Within DFT (PBEsol), MgZnO$_2$ in C2/m (on the lattice of MgMnO2) is found to have an electron effective mass of 0.25 m_e. NbRuRhCo in Pmmm was studied in DFT (r2SCAN) (remark: doubtful: it includes the strain energy of another functional's geometry), where its formation energy per atom equals -0.23 eV per atom. Within vdW-DF-cx, Nb$_2$Se$_5$ in I4/mmm is found to have a formation energy per atom of -0.17 eV per atom. Within DFT (PBEsol), Ge$_5$Si$_3$ in R3m is found to have an electron effective mass of 0.27 m_e. Within r2SCAN+rVV10, Mn$_3$AuZn$_2$ in Cmmm (+1.6% uniaxial strain along [001]) is found to have a D(E) averaged from about 0.2 eV below to about 0.2 eV above E$_F$ of 0.434 states/eV per atom, a spin polarisation of the electronic states near the Fermi level of -24.25 % and a largest local magnetic moment (spin contribution) of 3.824 μB. Pb$_2$ZnSe$_2$Te in Immm was studied in DFT (PBEsol), where its V/N equals 26.3 Å³ per atom. Within DFT (PBE), Na$_2$S in Pnma is found to have a calculated smallest direct gap of 2.164 eV. YLuSi$_2$O$_7$ in C2 (-0.8% biaxial strain in the (001) plane) was studied in vdW-DF2, where its hole effective mass (harmonic mean over directions) equals 2.829 m_e. Co in Fm$\bar{3}$m was studied in DFT (PBE), where its Debye temperature from elastic constants equals 512.0 K. Measurements on Co (Fm-3m) find a Debye temperature of 410 K (cubic). Cs$_2$ScAgCl$_6$ in I4/mmm was studied in hybrid DFT (HSE06), where its calculated band-gap energy equals 4.88 eV. Mo$_2$Re$_2$S$_5$Se$_3$ in Pm (+4.5% shear strain between [010] and [001]) was studied in PBE+D3(BJ), where its shear stress equals 0.976 GPa. Within SevenNet-l3i5 (machine-learned potential), In4AlP5 in R3m is found to have a V/N of 25.3 Å³ per atom. Within Tersoff (force field), Ge3Si in P-6m2 (+2% uniaxial strain along [0001], other dimensions held) (remark: without LO-TO splitting) is found to have a top zone-centre optical mode of 476 cm^-1. CrW2CN2 in Amm2 (+0.5% uniaxial strain along [100]) was studied in DFT (PBE), where its calculated band-gap energy equals 0.00 eV. BaCaNb$_2$O$_6$ in Imm2 was studied in DFT (PBEsol), where its formation energy per atom equals -2.92 eV per atom. Within DFT-LDA, La2AlGaS6 in P4/mmm (remark: doubtful: it includes the strain energy of another functional's geometry) is found to have a formation energy per atom of -1.41 eV per atom. ZnB4Ge in Pmmm (on the lattice of ZnB4Pb) was studied in DFT (PBEsol), where its average nearest-neighbor distance ⟨d$_{NN}$⟩ equals 2.091 Å and its mean Ge-site bond distance (CN = 12) equals 2.704 Å. Within B3LYP, In3AlSb3As in R3m is found to have a calculated smallest direct gap of 0.801 eV. Within DFT (r2SCAN), CaRuO2Se in P4/mmm (at 5 GPa) (remark: doubtful) is found to have a spin polarisation of the electronic states near the Fermi level of 33.24 % and a largest local magnetic moment (spin contribution) of 0.590 μB. Within PBE+D3(BJ), hexagonal MoWP2I2 in P-6m2 is found to have a D(E) averaged from about 0.2 eV below to about 0.2 eV above E$_F$ of 0.569 states/eV per atom. Within DFT-LDA, InGaZnO$_4$ in R3m is found to have a calculated smallest direct gap of 1.357 eV. In the lab, InGaZnO4 (R-3m) shows a band gap of 3.27 eV (powder, optical gap). Within hybrid DFT (HSE06), In$_2$Al$_3$BN$_6$ in P3m1 is found to have a calculated smallest direct gap of 1.098 eV. Ag2TaNbO6 in R3 was studied in DFT (PBE), where its calculated band-gap energy equals 1.92 eV. Within DFT (PBEsol), Sr2HfTiO6 in Pmm2 (+0.75% uniaxial strain along [100]) is found to have a strain energy of 0.579 meV atom⁻¹ and a uniaxial stress σ (positive in tension) of 2.098 GPa.